formula  symmetry  system  theory  result  expt.
PbSb2O6-type CaSb2O6  P-31m  -  r2SCAN  cell volume per atom 13.4 Å³/atom  volume 13.27 Å³/atom (294 K, diffraction)
Y3ScO  Pm-3m  neutral scandium self-interstitial (Sc_i), 35 atoms/cell  LDA  near-Fermi-level density of states (DOS, window half-width ≈ 0.4 eV) 1.111 states/eV per atom  -
Ba6Ni5O15  R32  -  HSE06  theoretical widest band gap in the vicinity of the Fermi level 2.463 eV; theoretical electronic gap between occupied and empty levels 2.463 eV; largest local magnetic moment (spin contribution) 1.698 μB  -
Ti6AuAs2  P31m  neutral arsenic vacancy defect (VAs), 27 atoms/cell  HSE12s+SOC  near-Fermi-level density of states (DOS, window half-width ≈ 0.4 eV) 0.708 states/eV per atom  -